Calculated properties

formula; space group; case; lab value; theory; remark; energy of formation [eV/atom]
TiPtGeSi; Pm; -; -; GGA-PBEsol; -; -0.58
WC2; No. 166; -; -; HSE; -; 1.11
VRh; P4/mmm; -; -; SCAN+rVV10; -; -0.47
Hf4CuZnGa2; No. 166; -; -; r²SCAN; -; -0.30
chalcopyrite copper indium diselenide; No. 122; -; formation enthalpy -200 kJ/mol; AM05; -; -0.37
Eu2HFCl2; No. 115; 1 + 1 superlattice; -; SevenNet-0 (machine-learned potential); -; -2.36
YOs2; Fd-3m; -; YOs2 (P63/mmc): formation enthalpy -74.4 kJ/mol (powder, direct synthesis calorimetry at 1473 K); GGA-PBEsol; -; -0.23
Li2TiCrSe4; No. 10; -; -; DFT-LDA; doubtful: it includes the strain energy of another functional's geometry; -0.95
silver tetrafluoroaurate; No. 59; 2 + 2 superlattice; -; SCAN+rVV10; doubtful: it includes the strain energy of another functional's geometry; -1.08
Pt2InGaSi2; No. 115; 1 + 1 superlattice; -; r²SCAN; -; -0.53
rock-salt indium monoselenide; No. 225; -; InSe (phase not stated): formation enthalpy -118 kJ/mol, or -0.6115 eV/atom (298.15 K); SG4; -; -0.42
Cu3AsSe2S2; No. 35; 1 + 1 superlattice; -; MACE-MPA-0 (machine-learned potential); -; -0.17
HfPdRuCu; P4/mmm; 2 + 2 superlattice; -; r²SCAN; -; -0.49
Cs2Au2TeSe; No. 12; 2 + 2 superlattice; -; PET-OMAD-S (machine-learned potential); -; -0.65
PdNi3Ge2; P4mm; -; -; r²SCAN; -; -0.33
BaCu2O2; No. 141; -; -; PBEsol+D3; doubtful: it includes the strain energy of another functional's geometry; -1.29
SrIrRhB2; No. 13; 2 + 2 superlattice; -; SevenNet-l3i5 (machine-learned potential); -; -0.60
NbNiPt; No. 47; 1 + 1 superlattice; -; WC; doubtful: it includes the strain energy of another functional's geometry; -0.51
ordered Hf0.5Zr0.5B2; No. 191; 2 + 2 superlattice; -; r²SCAN; -; -1.07
Sc2CoNiZn2; No. 51; 2 + 2 superlattice; -; r²SCAN; -; -0.34
TiIr2Cu; P4/mmm; -; -; MS-PBEl; doubtful: it includes the strain energy of another functional's geometry; -0.53
ZrIr2Si; No. 63; -; -; MS2; doubtful: it includes the strain energy of another functional's geometry; -0.89
NbIrCo2; No. 40; -; -; r²SCAN; -; -0.27
HfTiNi3CuGa2; P3m1; 1 + 1 superlattice; -; r²SCAN; -; -0.51
Re2S2TeSe; P-4m2; 2 + 2 superlattice; -; rSCAN; doubtful: it includes the strain energy of another functional's geometry; -0.50
Fe2CuCo2NiCdGa; P-4m2; 2 + 2 superlattice; -; GGA-PBEsol; -; 0.04
In4HgSeS2; No. 10; -; -; PET-MAD-S 1.6 (machine-learned potential); -; -0.42
AgAl; No. 11; -; -; MACE-MPA-0 (machine-learned potential); -; -0.05
MoPdCoNiGe2; P4mm; 1 + 1 superlattice; -; r²SCAN; -; -0.15
chalcopyrite zinc silicon phosphide; No. 122; -; formation enthalpy -123.9 kJ/mol; HSE; -; -0.38
IrCo4; No. 87; -; -; MS-B86bl; doubtful: it includes the strain energy of another functional's geometry; 0.04
Ti2Ru3Sb2; No. 160; -; -; DFT-LDA; doubtful: it includes the strain energy of another functional's geometry; -0.55